Simulation summary

Q: What does DFT (PBE) give for orthorhombic Mg4Zn3O7 [Imm2] (under biaxial strain of +3% in the (010) plane)?
A: The lattice parameter a is 3.126 angstrom, the length of lattice vector b is 4.177 angstrom, the lattice parameter c is 21.86 angstrom, the D_calc is 4.716 g/cc, the mean nearest-neighbor separation is 2.089 angstrom and the min. O–1NN distance is 2.088 angstrom.

In the lab, SiC (24-layer polytype, R3m) shows a volume of 10.37 Å³/atom (diffraction).
Q: What does MACE-MPA-0 (machine-learned potential) give for 4H-silicon carbide (initial symmetry P63mc, configuration 1)?
A: The atomic volume is 11 Å³ per atom.

Measurements on Ru (P63/mmc) at ambient pressure find a volume of 13.55 Å³/atom (diffraction).
Q: What does GFN1-xTB (tight binding) give for hcp ruthenium [P63/mmc] (at 4 GPa)?
A: The atomic volume is 14 Å³ per atom.

Q: What does WC give for BaCoSO [Cmcm] (+1% biaxial strain in the (100) plane)?
A: The net spin moment is 0.7 Bohr magnetons per atom.

Task: estimate the r2SCAN meta-GGA result for tetragonal Pb2ZrSnO6 [P4mm].
Answer: CBM effective mass 0.36 mₑ

Task: estimate the PBE+D3(BJ) result for SnPtS4 [C2/m] (+1.5% biaxial strain in the (001) plane).
Answer: calculated minimum direct energy gap 1.195 eV

Experimentally, Mn2O3 (Ia-3) has a volume of 10.45 Å³/atom (diffraction).
Q: What does SevenNet-l3i5 (machine-learned potential) give for cubic manganese(III) oxide?
A: The atomic volume is 11 Å³ per atom.

Measurements on GaAlO3 (alloy, R-3c) find a band gap of 6.45 eV (film, XPS energy-loss onset).
Q: What does HSE06@PBE give for rhombohedral GaAlO3 [R3m]?
A: The calculated bandgap energy is 4.7 eV.

In experiments on YPd2Si2 (I4/mmm), the band gap is 0 eV (a metal, no gap).
Q: What does vdW-DF2 give for tetragonal YPd2Si2 [I4/mmm]?
A: The calculated bandgap energy is 0.0 eV.

Task: estimate the DFT (PBEsol) result for monoclinic Ta3VO10 [Pm] (under biaxial strain of -0.8% in the (001) plane).
Answer: calculated minimum direct energy gap 1.554 eV

Q: What does r2SCAN meta-GGA give for anhydrite (CaSO4) [Cmcm] (-0.8% biaxial strain in the (001) plane)?
A: The CBM effective mass is 0.52 mₑ.

Q: What does HSE06@PBE give for rhombohedral Na2ClI [R-3m]?
A: The calculated bandgap energy is 4.2 eV.

Q: What does r2SCAN meta-GGA give for SbB5N6 [P3m1]?
A: The calculated bandgap energy is 0.0 eV.

Task: estimate the DFT (PBEsol) result for cubic cesium hexafluoroaluminate (+1% uniaxial strain parallel to [111]).
Answer: static dielectric constant κ 12

Q: What does mBJ give for orthorhombic Hf2ZrO6 [Immm] (remark: doubtful)?
A: The CBM effective mass is 1.45 mₑ.

Task: estimate the DFT (PBEsol) result for a sheet of HfSnSe2Te2 (-1% biaxial strain in its plane) (remark: doubtful).
Answer: work function Φ 5.2 eV

Q: What does DFT (PBEsol) give for Rb2Ni3S4 [Fmmm] (-0.75% uniaxial strain along [010])?
A: The calculated minimum direct energy gap is 0.873 eV.

In experiments on BN (hexagonal (layered), P63/mmc), the smallest direct gap is 6.42 eV (film, 300 K, photocurrent excitation spectroscopy).
Q: What does GW (G₀W₀@PBE) give for h-boron nitride [P63/mmc] (under biaxial strain of -3% in the (0001) plane)?
A: The calculated minimum direct energy gap is 5.465 eV.

Q: What does CHGNet 0.3.0 (machine-learned potential) give for rhombohedral MgZnO2 [R-3m] (uniaxial [0001] strain of -3%, laterally clamped)?
A: The elastic strain energy is 7.538 meV atom⁻¹ and the uniaxial stress (+ tensile, − compressive) is -8.412 GPa.

Q: What does DFT (PBE) give for rutile VO2 [P42/mnm]?
A: The near-Fermi-level density of states (DOS, window half-width ≈ 0.2 eV) is 0.791 states/eV per atom.

As measured, unstrained MgCl2 (chloromagnesite, R-3m) has a = 3.632, c = 17.795 Å (298 K, X-ray diffraction). As measured, unstrained MgCl2 (hexagonal, R-3m) has a density of 2.325 g/cm³ (observed).
Task: estimate the PBE+D3(BJ) result for alpha-MgCl2 [R-3m] (+3% biaxial strain in the (0001) plane).
Answer: lattice parameter a 3.725 angstrom, lattice parameter c 17.22 angstrom, D_calc 2.291 g/cc, mean nearest-neighbor separation 2.531 angstrom, min. Cl–1NN distance 2.531 angstrom and distance from chlorine to the furthest atom in its first coordination sphere 2.531 angstrom

Task: estimate the HSE06@PBE result for monoclinic LiLa2RuO6 [P21/c] (under biaxial strain of -1.5% in the (010) plane).
Answer: calculated bandgap energy 2.2 eV

Q: What does HSE06+D3(BJ) give for an isolated sheet of AgP2BiSe6 (remark: doubtful)?
A: The valence band maximum below the vacuum level is 6.4 eV.

Q: What does PBE+D3(BJ) give for hexagonal TaMoS4 [P-6m2] (sheared by +0.75% between the [1-100] and [11-20] axes)?
A: The mean nearest-neighbor separation is 2.430 angstrom, the min. Mo–1NN distance is 2.412 angstrom and the distance from molybdenum to the furthest atom in its first coordination sphere is 2.418 angstrom.

Q: What does PET-OMat-S (machine-learned potential) give for trigonal WMoN2 [P-3m1]?
A: The Voigt–Reuss–Hill shear modulus is 221.8 GPa, the aggregate Young's modulus Y (VRH) is 549.6 GPa, the second-order elastic constant C11 is 567.0 GPa, the second-order elastic constant C12 is 223.9 GPa, the second-order elastic constant C13 is 216.2 GPa and the second-order elastic constant C33 is 733.0 GPa.

Task: estimate the rSCAN result for zinc-blende mercury telluride.
Answer: structural energy difference relative to the P3121 form -156.2 meV atom⁻¹

Q: What does WC give for orthorhombic Co3Pt3Al2 [Fmmm] (FM state)?
A: The near-Fermi-level density of states (DOS, window half-width ≈ 0.4 eV) is 1.063 states/eV per atom, the near-EF spin polarization is -63.98 % and the largest on-site spin moment is 1.546 μB.

Q: What does DFT (PBE) give for trigonal LaBiS3 [P3m1] (lattice parameters set to LaYS3 values)?
A: The lowest zone-center optical phonon frequency (negative if imaginary) is 59.17 cm⁻¹ and the mean high-frequency relative permittivity is 10.07.

Task: estimate the MACE-MPA-0 (machine-learned potential) result for tetragonal Ruddlesden-Popper Sr3Hf2O7 [I4/mmm].
Answer: atomic volume 15 Å³ per atom

Q: What does DFT (PBE) give for trigonal CrFeAs2 [P-3m1] (under biaxial strain of +1% in the (0001) plane)?
A: The near-Fermi-level density of states (DOS, window half-width ≈ 0.2 eV) is 0.670 states/eV per atom, the average electron speed at the Fermi level is 3.317 10⁵ m/s, the near-EF spin polarization is 45.91 %, the largest on-site spin moment is 2.404 μB, the elastic strain energy is 2.005 meV atom⁻¹ and the average in-plane stress (tensile positive) is 2.243 GPa.

Q: What does HSE06@PBE give for tetragonal PbAl2ZrO6 [P4/mmm] (lattice parameters set to BaAl2ZrO6 values)?
A: The calculated bandgap energy is 3.3 eV.

Q: What does r2SCAN meta-GGA give for tetragonal CuAuRe2O8 [I-4]?
A: The CBM effective mass is 1.18 mₑ.